{"compound": "rutile-type ZrO2", "method": "PBEsol+U", "calculated smallest direct gap [eV]": 3.468, "experimental value": "ZrO2 (monoclinic, P21/c): smallest direct gap = 5.3 eV (electron energy loss spectroscopy)"}
{"compound": "HfS3", "system": "isolated sheet", "method": "HSEsol", "calculated smallest direct gap [eV]": 1.902}
{"compound": "Zr2AgLaO6", "space_group": "P4/mmm", "system": "under 8 GPa pressure", "method": "DFT (PBE)", "calculated smallest direct gap [eV]": 1.483}
{"compound": "ordered W0.25Mo0.75O3", "space_group": "Pm", "method": "optB88-vdW", "calculated smallest direct gap [eV]": 2.334}
{"compound": "CaZnO2", "space_group": "I41/amd", "method": "optB88-vdW", "calculated smallest direct gap [eV]": 2.941}
{"compound": "AlGa2P3", "space_group": "I-4m2", "method": "HSE06@PBE", "calculated smallest direct gap [eV]": 2.517}
{"compound": "TiPbO3", "space_group": "Amm2", "system": "+2% (001) biaxial strain, out-of-plane dimension fixed", "method": "PBE0", "calculated smallest direct gap [eV]": 4.432}
{"compound": "Zr3N2O3", "space_group": "Cmc2_1", "system": "+2% biaxial strain parallel to (100)", "method": "HSE06@PBE", "calculated smallest direct gap [eV]": 4.418}